First-principles data

Within SevenNet-0 (machine-learned potential), nickeline (NiAs) (P63/mmc) (-0.8% biaxial strain in the (0001) plane) is found to have a volume per atom of 14 A^3/atom. As measured, unstrained NiAs (P63/mmc) has a volume of 14.07 Å³/atom (diffraction).
high-temperature clinoenstatite (MgSiO3) (C2/c, No. 15) was studied in PBEsol, where its volume per atom equals 11 A^3/atom. In experiments on MgSiO3 (Pbca), the volume is 10.40 Å³/atom (diffraction).
simple cubic Sb was studied in MACE-MPA-0 (machine-learned potential), where its volume per atom equals 30 A^3/atom. Experiment gives Sb (Pm-3m) a volume of 31.55 Å³/atom (diffraction).
Within PBE, SnSiC2 (P3m1) (+2.4% biaxial strain in the (0001) plane) is found to have a volume per atom of 14 A^3/atom.
Sn3CO8 (C2) was studied in MACE-MPA-0 (machine-learned potential), where its volume per atom equals 13 A^3/atom.
Within MACE-MPA-0 (machine-learned potential), TiMo3N4 (P-6m2) (+1.6% uniaxial strain along [11-20]) is found to have a volume per atom of 10 A^3/atom.
NbSi2 (Cmcm, No. 63) was studied in SevenNet-l3i5 (machine-learned potential), where its volume per atom equals 15 A^3/atom. When NbSi2 (P6222) is measured, the volume is 14.60 Å³/atom (diffraction).
Within PBEsol, Li2Nb2O3S3 (R3, No. 146) is found to have a volume per atom of 15 A^3/atom.
Within PBEsol, defect chalcopyrite CdGa2S4 (I-4) is found to have a volume per atom of 22 A^3/atom. Experiment gives it a volume of 22.37 Å³/atom (diffraction).
Within PBEsol, Si3C (R3m, No. 160) is found to have a volume per atom of 14 A^3/atom.
Within PBE, CrMoC2 (R-3m, No. 166) (pressure: 9 GPa) is found to have a volume per atom of 9 A^3/atom.
Within GFN1-xTB (tight binding), Pb4SSe2Te (Pmm2, No. 25) ((001) in-plane biaxial strain of -3%) (remark: doubtful: it relaxed to a cell whose proportions differ from the given one's by over 8%) is found to have a volume per atom of 28 A^3/atom.